DFT results

PET-OMat-S (machine-learned potential) gives RuNi5Cu4 (P4/mmm) a volume of 11.5 Å³/atom. r²SCAN predicts that Ru1 Sc6 Se2 (P-62m, #189) has a DOS within ~0.2 eV of E_F of 0.918 states/eV per atom. PBEsol gives In1 N1 Sc2 (R-3m, #166) a volume of 16.7 Å³/atom. PET-OMat-S (machine-learned potential) gives Ga1 In1 O4 Zn1 (R3m, #160) (-1.5% isotropic strain within the (11-20) plane) a volume of 12.0 Å³/atom. LDA predicts that alpha-Li3Sb (+2.4% isotropic strain within the (0001) plane) has a strain energy E_s of 6.334 meV atom⁻¹ and an average in-plane normal stress (+ tensile, − compressive) of 2.186 GPa. LDA gives WTlCl6 (F-43m) a formation energy from the elements of -1.09 eV atom⁻¹. LDA gives RbMnS2 (I-4m2) (on the lattice of RbMnSe2) a total magnetic moment per atom of 0.97 μB/atom. HSE06+BSE predicts that high-pressure clinoenstatite (MgSiO3) (sheared by +1.8% between the [001] and [010] axes) has a n(589 nm) with excitonic effects of 1.719. Experimentally, unstrained MgSiO3 (enstatite (orthorhombic)) has a refractive index of 1.65 (at 589 nm, single value). r²SCAN predicts that Cd1 Cu2 Ge1 S2 Te2 (Fmm2, #42) (uniaxial strain ∥ [001]: -0.75%) has a strain energy E_s of 0.155 meV atom⁻¹ and a uniaxial normal stress (compression negative) of -0.291 GPa. r²SCAN predicts that L12 Fe3Pt (Pm-3m) (spins parallel) has a volume of 13.1 Å³/atom. As measured, Fe3Pt (Pm-3m) has a volume of 12.97 Å³/atom (diffraction). r²SCAN gives Cs2 Cu1 O4 V1 (Cmc21, #36) a largest local magnetic moment (spin contribution) of 0.000 μB. PET-MAD-S 1.6 (machine-learned potential) gives Cu1 Se1 Tl1 (P63/mmc, #194) a lowest zone-centre optic mode frequency (negative when imaginary) of 29.88 cm⁻¹. LDA gives MgVO3 (Cmcm) a total magnetic moment per atom of 0.20 μB/atom. r²SCAN predicts that Hf2 Pd12 Sc1 Ti1 (I4/mmm, #139) (uniaxial strain ∥ [100]: -1%) has a DOS within ~0.4 eV of E_F of 0.149 states/eV per atom, a strain energy E_s of 1.239 meV atom⁻¹ and a uniaxial normal stress (compression negative) of -2.598 GPa. r²SCAN predicts that Co3 Cu1 Pt2 (C2/m, #12) (-1.5% isotropic strain within the (001) plane) has a volume of 12.5 Å³/atom. PBEsol gives Ag1 Cd2 Y3 (P-3m1, #164) a DOS within ~0.2 eV of E_F of 1.081 states/eV per atom. HSE06 gives As2 Co5 Y2 (P4/mmm, #123) (fixed Y2Co5P2 cell) a DOS within ~0.2 eV of E_F of 0.186 states/eV per atom, a DOS spin polarization near E_F of -5.06 % and a largest local magnetic moment (spin contribution) of 1.801 μB. PBEsol gives Ca1 Se3 Te1 Zn3 (R3m, #160) a theoretical energy gap of 0.68 eV. r²SCAN gives Ge1 Se2 (I-42d, #122) (+0.8% isotropic strain within the (001) plane) an electron effective mass of 0.67 m₀. PBEsol predicts that Hg2 S1 Se1 Tl4 (P2/m, #10) (remark: without LO-TO splitting) has a highest phonon wavenumber at q = 0 (without LO–TO splitting) of 162 cm⁻¹. HISS predicts that NdOI (P4/nmm) has a total magnetic moment per atom of 1.00 μB/atom. HSE06 gives Ti2Co5NiAl4 (I4/mmm) (+1.5% uniaxial strain along [001]) (remark: doubtful: the cells may differ in a second way, such as a distortion that only some of them made, so their differences needn't come from the stated change) a DOS within ~0.4 eV of E_F of 0.425 states/eV per atom, a strain energy E_s of -0.162 meV atom⁻¹ and a uniaxial normal stress (compression negative) of -3.576 GPa. LDA predicts that ordered TiS1.5Se0.5 (Pm, #6) (remark: doubtful: it includes the strain energy of another functional's geometry) has a formation energy from the elements of -1.45 eV atom⁻¹. PBEsol+DMFT gives C4 Hf3 Nb2 (C2/m, #12) a highest long-lived on-site d-electron moment in the paramagnetic (PM) phase of 0.039 μB, a maximum equal-time d-shell moment of 1.667 μB and a quasiparticle mass renormalisation of 1.047. r2SCAN-L predicts that Li3 Sb1 Te4 (Cmmm, #65) (remark: doubtful: it includes the strain energy of another functional's geometry) has a formation energy from the elements of -0.53 eV atom⁻¹. HSE12s predicts that Mo4 N4 Zr1 (I4/m, #87) has a theoretical energy gap of 0.00 eV. r²SCAN gives HfAuZn4 (P6/mmm) (-1.6% uniaxial strain along [0001]) a DOS within ~0.2 eV of E_F of 0.329 states/eV per atom, a strain energy E_s of 2.603 meV atom⁻¹ and a uniaxial normal stress (compression negative) of -3.002 GPa. PBEsol gives Ga1 O4 Sb1 (P1, #1) a crystallographic density D_x of 5.607 g/cm^3, a mean nearest-neighbour distance of 1.905 Å, an a-axis length of 6.481 Å, a lattice parameter b of 7.639 Å, a cell parameter along the c axis of 7.647 Å and a d_avg (Sb site to first-shell neighbours) of 1.995 Å. In experiments on Ga1 O4 Sb1 (rutile, P42/mnm), the density is 6.54 g/cm³. r2SCAN+rVV10 gives WTiSe4 (Cmmm) (remark: doubtful: it includes the strain energy of another functional's geometry) a formation energy from the elements of -0.61 eV atom⁻¹. HSE06 predicts that Ag1 Hg1 I1 S1 (Pmma, #51) (+1.6% isotropic strain within the (001) plane) has a theoretical smallest valence-to-conduction band gap at the same k-point of 2.410 eV and a hole effective mass (harmonic mean over directions) of 1.325 m₀. PBEsol predicts that YTaGe (P4/nmm) (remark: without LO-TO splitting) has a highest phonon wavenumber at q = 0 (without LO–TO splitting) of 211 cm⁻¹. PBEsol gives Ba1 Cr1 Li2 O4 (I-42m, #121) (fixed Li2SrCrO4 cell) a Voigt–Reuss–Hill shear modulus of 29.27 GPa, a VRH-averaged elastic modulus E of 81.63 GPa, an elastic constant C11 of 190.0 GPa, an elastic constant C12 of 98.62 GPa, an elastic constant C13 of 95.87 GPa and an elastic constant C33 of 197.4 GPa.